Crystal	Symmetry	System	lab value	Theory	Remark	Result
ordered In0.5Al0.5Bi	No. 38	-	-	DFT (PBE)	-	N(E) within ~0.2 eV of E_F 0.361 states/eV per atom; Fermi-surface average of v_F 9.658 10⁵ m/s
NaScTe2	No. 140	at 1 GPa	-	DFT (PBEsol)	-	hole effective mass m_h* harmonically averaged over directions 0.505 m_e
BaPO3	No. 14	-1.5% uniaxial strain along [100]	-	HSE06@PBE	-	computed energy gap 6.66 eV
Ba3V2O7	No. 139	-	-	SevenNet-0 (machine-learned potential)	-	elastic stiffness c44 39.36 GPa; Poisson's ratio (Voigt–Reuss–Hill average) 0.280; v_L (polycrystal) 5.078 km s⁻¹; transverse elastic wave velocity in the polycrystal 2.808 km s⁻¹; Debye temperature derived from elastic moduli 380.2 K
CdZnSe2	P-4m2	-	CdZnSe2 (alloy, F-43m): band gap 2.1 eV (experimental value quoted from Adachi's 2009 compilation)	GW (G0W0 from PBE)	-	computed min. direct gap 1.590 eV
Zn2Ga3AlO8	No. 166	-	-	SevenNet-0 (machine-learned potential)	-	elastic stiffness c44 60.17 GPa; Poisson's ratio (Voigt–Reuss–Hill average) 0.320; v_L (polycrystal) 6.857 km s⁻¹; transverse elastic wave velocity in the polycrystal 3.531 km s⁻¹; Debye temperature derived from elastic moduli 536.9 K
cubic antiperovskite Ca3GeO	Pm-3m	-	-	DFT (PBE)	doubtful: it includes the strain energy of another functional's geometry	enthalpy of formation -1.53 eV/atom
Pb2AlNbO6	No. 25	-	-	DFT-LDA	-	unit-cell edge length a 3.902 Å; b-axis lattice constant 7.737 Å; lattice parameter c 3.935 Å; ρ_calc 8.811 g/cm³; average nearest-neighbor distance 2.030 Å; shortest center-to-vertex distance in the Al coordination polyhedron 1.903 Å